| Formula | Symmetry | Method | Result | experiment |
|---|---|---|---|---|
| PbUHfO6 | P-31c, No. 163 | r2SCAN | energy above the convex hull 82 meV atom⁻¹; crystal binding energy relative to isolated atoms 6.49 eV per atom; theoretical density 8.38 g/cc; formation energy with SOC -2.953 eV per atom | - |
| NaLiNi(PO4)F | P2_1/c, No. 14 | r²SCAN+U | E_VBM − E_VBM(opposite spin) 0.29 eV; E_CBM(opposite spin) − E_CBM 0.87 eV | - |
| Y3MgRhIr2In2 | Amm2, No. 38 | r2SCAN | density of states at the Fermi level with spin-orbit coupling 0.61 per eV per atom | - |
| K2LiZnF6 | Fm-3m | r2SCAN | interband ε2 at 0.5 eV 1.4; interband ε2 at 0.75 eV 1.2; interband ε2 at 1 eV 6.4; interband ε2 at 1.25 eV 2.7; interband ε2 at 1.5 eV 0.60; interband ε2 at 2 eV 0.05 | - |
| Sr4AuIn3 | P4/mmm | r2SCAN | (ρλ)_max (worst transport axis) 23.9 ×10⁻¹⁶ Ω m² | - |
| Sr5Zn4 | C2/m, No. 12 | r2SCAN | compression modulus 20 GPa | - |
| Cs2NbAtBr5 | Fmm2, No. 42 | r²SCAN+rVV10 | Nb quadrupolar coupling constant CQ (absolute value) 85.0 MHz; highest zero-field quadrupole resonance frequency of the Nb nuclei 14.2 MHz; electric field gradient Vzz at At 67.0 ×10²¹ V/m²; asymmetry parameter of the electric field gradient at At 0.30 | - |
| CrV4S8 | P6_3/mmc, No. 194 | r2SCAN | compression modulus 66 GPa | - |
| CsYMnCl6 | P312, No. 149 | r²SCAN+U+rVV10 | magnetic polarization J 0.19 T | - |
| Sr2AuZn4Ge3 | P-4m2, No. 115 | r2SCAN | V/N 20.2 Å3/atom | - |
| HgIrF6 | R-3 | r2SCAN | minimum Ir–F interatomic distance 1.94 angstrom; minimum Hg–F interatomic distance 2.32 angstrom | - |
| ordered Hg0.5Zn0.5Te | Pna2_1, No. 33 | r²SCAN+rVV10 | electron effective mass for density of states calculations 0.058 m_0; effective DOS Nc (T = 300 K) 3.5e+17 cm⁻³; splitting between the lowest and second-lowest conduction bands 0.54 eV; effective hole mass 0.70 m_0; valence-band density-of-states effective mass 1.1 m_0; valence-band effective DOS at room temperature 2.8e+19 cm⁻³ | - |
| LiNiIrO4 | Imma | r²SCAN+U | V/N 10.8 Å3/atom | - |
| DyAlO3 | Pnma | r2SCAN | electron effective mass along the a axis 1.0 m_0; effective electron mass in the b direction 2.2 m_0; electron effective mass me* along the c direction 4.3 m_0 | - |
| LaTiTaO6 | Pna21 | r2SCAN | electron effective mass me* along the c direction 1.1 m_0; electron effective mass along the a axis 2.6 m_0; effective electron mass in the b direction 14 m_0 | - |
| AgIn5Te8 | F-43m, No. 216 | r²SCAN+rVV10 | computed VBM–CBM gap 0.00 eV | AgIn5Te8 (alloy, I-42m): band gap 0.99 eV (UV-vis absorption) |